Calculated properties

Task: estimate the HSE06 result for Rb3AgO in P63/mmc, #194.
Answer: mean atomic volume 39.8 Å³ per atom

Task: estimate the r2SCAN+rVV10 result for Hg3Ga2Te5I2 in Amm2, #38.
Answer: mean atomic volume 34.5 Å³ per atom

Q: What does r2SCAN give for AuSnSe in P213, #198?
A: The mean atomic volume is 23.7 Å³ per atom.

Task: estimate the r2SCAN result for LaBeSiH in P4/nmm, #129.
Answer: mean atomic volume 15.7 Å³ per atom

Task: estimate the r2SCAN+rVV10 result for RbBa2AgO4 in I4/mmm.
Answer: mean atomic volume 18.1 Å³ per atom

Task: estimate the r2SCAN result for Sr2C7P in P-1, #2.
Answer: mean atomic volume 15.5 Å³ per atom

Q: What does r2SCAN give for SrCaNF in R3m, #160?
A: The mean atomic volume is 17.1 Å³ per atom.

Q: What does optB86b-vdW give for LiTaN2 in R-3m, #166?
A: The mean atomic volume is 10.4 Å³ per atom.

Q: What does r2SCAN+rVV10 give for ZnSb2O3Cl2 in Pnma, #62?
A: The mean atomic volume is 18.9 Å³ per atom.
Experiment gives ZnSb2O3Cl2 (Pnma) a volume of 19.29 Å³/atom (298 K, diffraction).

Task: estimate the PBEsol result for NaHg in Pmma, #51.
Answer: mean atomic volume 24.0 Å³ per atom
Measurements on NaHg (Cmcm) find a volume of 25.26 Å³/atom (diffraction).

Q: What does r2SCAN+rVV10 give for Rb3InO3 in P63/m?
A: The mean atomic volume is 24.1 Å³ per atom.

Q: What does r2SCAN+rVV10 give for ordered Ta0.5Nb0.5SeS2 in P21/m, #11?
A: The mean atomic volume is 19.7 Å³ per atom.

Q: What does r2SCAN give for MgNi3B2 in P6222, #180?
A: The mean atomic volume is 9.8 Å³ per atom.

Task: estimate the r2SCAN result for Cs4Th3O8 in C2/m.
Answer: mean atomic volume 23.4 Å³ per atom

Q: What does HSE06 give for KLaTiO4 in P4/nmm?
A: The mean atomic volume is 14.2 Å³ per atom.
As measured, it has a volume of 14.20 Å³/atom (298 K, diffraction).

Task: estimate the r2SCAN+U+rVV10 result for SrMnBr4 in P2/m, #10.
Answer: mean atomic volume 31.5 Å³ per atom

Task: estimate the r2SCAN+rVV10 result for NaBiTe2 in R-3m.
Answer: mean atomic volume 32.3 Å³ per atom

Q: What does r2SCAN+rVV10 give for SrCa2H6 in P-3m1, #164?
A: The mean atomic volume is 14.2 Å³ per atom.

Q: What does r2SCAN give for RbPN2 in I-42d, #122?
A: The mean atomic volume is 13.1 Å³ per atom.

Task: estimate the rev-vdW-DF2 result for TiAs in P63/mmc.
Answer: mean atomic volume 17.2 Å³ per atom

Q: What does r2SCAN give for AlTiTaO6 in P312, #149?
A: The mean atomic volume is 10.0 Å³ per atom.

Q: What does r2SCAN+D4 give for Li3YBi2S6 in P-3m1?
A: The mean atomic volume is 20.8 Å³ per atom.

Q: What does r2SCAN give for Na2Li2MgTl5 in P4/mbm, #127?
A: The mean atomic volume is 24.8 Å³ per atom.

Task: estimate the PBEsol result for BaPt2Zn2 in I4/mmm, #139.
Answer: mean atomic volume 20.3 Å³ per atom

Task: estimate the PBE result for NaSnTe2 in R-3m.
Answer: mean atomic volume 31.7 Å³ per atom

Q: What does r2SCAN give for CsBeNbO4 in P21, #4?
A: The mean atomic volume is 16.5 Å³ per atom.

Q: What does r2SCAN+rVV10 give for La3WN5 in I4/mcm, #140?
A: The mean atomic volume is 15.6 Å³ per atom.

Task: estimate the r2SCAN result for LiRh in P-6m2.
Answer: mean atomic volume 13.1 Å³ per atom

Q: What does r2SCAN give for Li2NiSn2 in I41/amd, #141?
A: The mean atomic volume is 18.0 Å³ per atom.

Q: What does r2SCAN give for lithium tetrahydroberyllate (Li2BeH4) in Fd-3m, #227?
A: The mean atomic volume is 7.4 Å³ per atom.
Experimentally, Li2BeH4 (P21/c) has a volume of 8.76 Å³/atom (293 K, diffraction).

Q: What does r2SCAN give for HfOsSi in F-43m?
A: The mean atomic volume is 18.4 Å³ per atom.

Q: What does r2SCAN+rVV10 give for SrSnF4 in P4/nmm, #129?
A: The mean atomic volume is 15.3 Å³ per atom.